Calculated properties

Calculations on a 2D sheet of CrPSe4 with MS2 yield an electron affinity of 4.93 eV. With SevenNet-0 (machine-learned potential), we obtain for wurtzite manganese mononitride a volume of 10.0 Å³/atom. Calculations on TaW (R-3m, No. 166) with MACE-MPA-0 (machine-learned potential) yield an energy relative to the Cmmm order of -8.306 meV/atom. With rev-vdW-DF2, we obtain for SSe6TeW4 (Cm, No. 8) (-2.25% biaxial strain in the (100) plane) a hole mass (harmonic mean over directions) of 1.277 m_e, an energy relative to the unstrained cell of 15.32 meV/atom and a mean in-plane stress, positive in tension of -5.335 GPa. With vdW-DF, we obtain for NbScTe4 (P-6m2, No. 187) a density of states within about 0.2 eV of the Fermi level of 1.090 states/eV per atom. With rigid-ion Morse (force field), we obtain for MgZn3O4 (P-43m) (+3% uniaxial strain along [001], other dimensions held) an energy relative to the unstrained cell of 5.275 meV/atom and a uniaxial stress, positive in tension of 4.716 GPa. Calculations on fluorite-type platinum dialuminide (+2% biaxial strain in the (001) plane) with PBEsol (remark: without LO-TO splitting) yield a highest zone-center phonon of 315 cm-1. Calculations on GePb (P-3m1, No. 164) with SCAN yield a density of states within about 0.2 eV of the Fermi level of 0.151 states/eV per atom. Calculations on AgAl4 (P-6m2) (-1% biaxial strain in the (11-20) plane) with EAM (force field) (remark: doubtful: it relaxed to a cell whose proportions differ from the given one's by over 8%) yield a volume of 16.8 Å³/atom. Calculations on AlGaHfMoO8 (Cm, No. 8) (-2.4% biaxial strain in the (010) plane) with PBEsol yield an energy relative to the unstrained cell of 16.29 meV/atom and a mean in-plane stress, positive in tension of -8.906 GPa. With MACE-MPA-0 (machine-learned potential), we obtain for MoNi (P4/mmm, No. 123) (-0.8% biaxial strain in the (001) plane) (remark: without LO-TO splitting) a highest zone-center phonon of 211 cm-1. Calculations on Hf4PtSi3 (Pm, No. 6) with PBE yield a formation energy of -0.85 eV/atom. Calculations on Ir5Sn7 (I4mm, No. 107) (-1.5% biaxial strain in the (001) plane) with PBE yield a strain normal to the (001) plane of 1.196 %. Calculations on a 2D sheet of gallium telluride (GaTe) (+0.8% biaxial strain in its plane) with HSE06 yield an electron affinity of 3.65 eV. Calculations on zirconium trisulfide (ZrS3) (P2_1/m, No. 11) with r2SCAN+D3(BJ) yield a mean distance from the S site to its first shell of neighbours of 2.461 Å. Calculations on zinc sulfide (ZnS) (P4_2/mnm, No. 136) with PET-OMat-S (machine-learned potential) yield an elastic constant C44 of 24.97 GPa and a Poisson's ratio (Hill average) of 0.309. Measurements on ZnS (F-43m) find a Poisson's ratio of 0.32 (295 K, Voigt-Reuss-Hill average of measured elastic constants). Calculations on Sb4S3Te3 (C2/m) (+1.2% uniaxial strain along [001]) with LDA yield a volume of 28.0 Å³/atom. Calculations on Ag2CoO4Sn (C2/m, No. 12) (spins ferromagnetic) with PBE yield a largest spin moment on one atom of 2.509 μB. Calculations on GaTaC2 (P63mc) with PBEsol yield a hole mass (harmonic mean over directions) of 0.985 m_e. With PBE, we obtain for rocksalt lead sulfide (at 1.5 GPa) (remark: without LO-TO splitting) a highest zone-center phonon of 62 cm-1. Experimentally, PbS (Fm-3m) at ambient pressure has a highest zone-centre phonon of 65.04 cm⁻¹ (300 K, zone-centre TO phonon). With PBEsol, we obtain for L12 MnZn3 (Pm-3m) (on the lattice of TiZn3) an elastic constant C12 of 49.66 GPa, an elastic constant C44 of 55.01 GPa, a largest spin moment on one atom of 3.044 μB, a Poisson's ratio (Hill average) of 0.258, a longitudinal speed of sound in a polycrystal of 3.899 km/s and a transverse speed of sound in a polycrystal of 2.226 km/s. Experiment gives unstrained MnZn3 (α) an ordered moment of 2.5 μB (for Mn, neutron diffraction). With PBEsol, we obtain for AlN5Sc3Y (Cm, No. 8) (-0.5% biaxial strain in the (010) plane) a strain normal to the (010) plane of 0.321 %. With r2SCAN, we obtain for Mo2N3Nb (P-6, No. 174) (+1.5% uniaxial strain along [0001]) a density of states within about 0.2 eV of the Fermi level of 0.759 states/eV per atom, an energy relative to the unstrained cell of 3.155 meV/atom and a uniaxial stress, positive in tension of 6.304 GPa. With PBEsol, we obtain for BC5Hf3Ta3 (Cm, No. 8) (-1.6% biaxial strain in the (001) plane) a lattice constant a of 13.76 Å, a lattice constant b of 3.154 Å, a lattice constant c of 6.483 Å, a density of 13.91 g/cm³, a mean distance to the nearest neighbour of 2.218 Å and a shortest distance from C to its first shell of neighbours of 2.201 Å.